compound  space group  system  theory  calculated E_gap [eV]  measured
CsAsF4  C2, monoclinic  -  HSE  6.22  -
BaAuBr  Pnma, orthorhombic  -  HSE  1.04  -
LiLu2SbO6  P1  -  HSE  5.17  -
Sc2O3  C2/c, monoclinic  without spin polarization  GGA-PBE  3.90  Sc2O3 (Ia-3): band gap 6.0 eV (approximate)
K5Na7O6  P1  -  HSE  3.09  -
SbB2O4F  P31, trigonal  -  r²SCANh  5.62  -
NaAg2SI  Amm2, orthorhombic  -  HSE  1.17  -
Au3SI  R3m, rhombohedral  -  HSE  3.25  -
RbInH  R-3m, rhombohedral  -  HSE  0.00  -
Na2PdH3  Fmm2, orthorhombic  -  HSE  1.74  -
K2Mn(BO3)2  R-3m, rhombohedral  -  HSE  2.25  -
CaRhBi  Pnma  -  HSE  0.00  -
CsSn2  P63/mmc, hexagonal  -  r²SCAN  0.00  -
Li5SrBeN3  C2/m, monoclinic  -  HSE  1.88  -
AlPO4  P21, monoclinic  -  r²SCAN  6.28  AlPO4 (phase not stated): optical gap 8.1 eV
AgCuS  Cmcm  -  r²SCANh  1.03  AgCuS (room-temperature orthorhombic (beta), Cmc21): band gap 1.25 eV (powder, 300 K, diffuse reflectance)